First-principles data

[vdW-DF3-opt1] Pb7S2SeTe4 in R3m: volume = 30.7 Å³/atom
[DFT-PBEsol] AlInPBi in Pmm2: Debye characteristic temperature from elastic data = 221.9 K
[rVV10] ScGeSe3 in Cmc21 (remark: without LO-TO splitting): top zone-centre optical mode = 257 1/cm
[DFT-r2SCAN] GaZn2AuGd in I-4m2: volume = 18.8 Å³/atom
[DFT-r2SCAN] ZrHfCa2SbP3 in Pm, external pressure of 1 GPa: lowest optical-branch frequency at the BZ center (negative for an imaginary mode) = 82.79 1/cm
[r2SCAN+SOC] CuLi4 in I4/mmm: volume = 16.9 Å³/atom
[MACE-MPA-0 (machine-learned potential)] Zn3Mg2O5 in Imm2: VRH shear modulus G = 44.55 GPa, Hill-averaged Young's modulus = 119.5 GPa, ν (Hill average) = 0.341, isotropic aggregate VP = 6.493 km/s, transverse sound velocity vt of the polycrystalline aggregate = 3.192 km/s, Debye characteristic temperature from elastic data = 461.9 K
[DFT-r2SCAN] MoW2Nb2Ta in Cmmm: average DOS within approximately ±0.2 eV of the Fermi level = 0.680 states/eV per atom
[MACE-MPA-0 (machine-learned potential)] In4BAs5 in I-4: VRH shear modulus G = 23.97 GPa, Hill-averaged Young's modulus = 63.30 GPa, single-crystal elastic constant C11 = 85.53 GPa, single-crystal elastic constant C12 = 42.94 GPa, single-crystal elastic constant C13 = 47.82 GPa, single-crystal elastic constant C33 = 80.22 GPa
[DFT-PBEsol] AgRb2Br3Cl in Amm2: average DOS within approximately ±0.2 eV of the Fermi level = 0.447 states/eV per atom, VRH shear modulus G = 6.12 GPa, Hill-averaged Young's modulus = 15.53 GPa, ν (Hill average) = 0.269, isotropic aggregate VP = 2.279 km/s, transverse sound velocity vt of the polycrystalline aggregate = 1.280 km/s
[DFT-r2SCAN] CsBrF2 in R-3m: electron effective mass = 1.32 m_e
[mTASK] BaCa2Te3 in P-3m1: computed direct band gap = 3.880 eV
[vdW-DF3-opt1] KNaMgTe2 in I-4m2: harmonic mean of the directional hole effective masses = 0.691 m_e, single-crystal elastic constant C11 = 38.14 GPa, single-crystal elastic constant C12 = 8.90 GPa, single-crystal elastic constant C13 = 8.51 GPa, single-crystal elastic constant C33 = 35.76 GPa
[DFT-PBEsol] Zn2RhBa in R-3m (remark: without LO-TO splitting): top zone-centre optical mode = 203 1/cm
[DFT-HSE06] AlAsSiO in P4/nmm: computed Eg = 0.00 eV
[DFT (LDA)] Pb3GeSe4 in P4/mmm, using the Pb3SnSe4 cell parameters: computed direct band gap = 0.162 eV
[DFT-PBEsol] NbRuNiAl in F-43m: volume = 13.9 Å³/atom
[DFT-r2SCAN] AgPd5Te in P4/mmm: resistivity ρ at 300 K = 9.5 μΩ-cm
[MACE-MPA-0 (machine-learned potential)] Cs2KRbCa4Sb4 in I4mm, -1% uniaxial strain along [100]: strain energy = 0.417 meV/atom, uniaxial stress σ (positive in tension) = -0.327 GPa
[SG4] Hf3NbC2N2 in P-6m2, on the lattice of Hf3ZrC2N2: average DOS within approximately ±0.2 eV of the Fermi level = 0.241 states/eV per atom
[r2SCAN+D4] ZnCaSSe in P-4m2: electron effective mass = 0.24 m_e
[r2SCAN+rVV10] TaTiS3Se in P3m1: lowest optical-branch frequency at the BZ center (negative for an imaginary mode) = 29.08 1/cm
[optB88-vdW] Cu2Pt3La in P6/mmm, using the LaNi3Cu2 cell parameters: average DOS within approximately ±0.2 eV of the Fermi level = 0.460 states/eV per atom
[PET-OMat-S (machine-learned potential)] Al3TaNi2 in Cmmm: E_f = -0.37 eV per atom
[r2SCAN+rVV10+SOC] OsO4 in I-42m, at 8 GPa: volume = 12.0 Å³/atom; vs measured: OsO4 (C2) at ambient pressure: volume 16.43 Å³/atom (diffraction)
[r2SCAN+SOC] GaHg2AgS4 in I-42m, (001) biaxial strain, ε = -1%: volume = 23.5 Å³/atom
[DFT-r2SCAN] SnPb3Te4 in Cmmm (remark: without LO-TO splitting): top zone-centre optical mode = 110 1/cm; vs measured: Sn0.25Pb0.75Te (alloy, Fm-3m): highest zone-centre phonon 35.7 cm⁻¹ (film, 300 K, infrared reflectivity)
[DFT-HSE06] Li2PdY3 in P4/mmm: computed Eg = 0.00 eV
[DFT-r2SCAN] ZnMg4O5 in I4/m, (100) biaxial strain, ε = +1.5%: directionally averaged lattice thermal conductivity κL at 300 K = 16.10 W/(m K), lattice thermal conductivity perpendicular to the c axis at 300 K = 16.40 W/(m K), c-axis κ_lat at 300 K = 15.51 W/(m K), lattice thermal conductivity (κxx + κyy + κzz)/3 at 300 K with one isotope per element = 16.53 W/(m K)
[DFT-PBEsol] Sc2TiO5 in Cmcm: electron effective mass = 2.97 m_e
[DFT-PBEsol] SrCaPd2Si2 in P4mm: ρ = 5.195 g/cm3, average distance from each atom to its closest neighbor = 2.693 Å, unit-cell parameter a = 4.283 Å, length of lattice vector c = 6.911 Å, average Pd-site bond length (4 nearest neighbors) = 2.476 Å
[DFT-HSE06] CdZnIn4O8 in R3m: computed direct band gap = 2.065 eV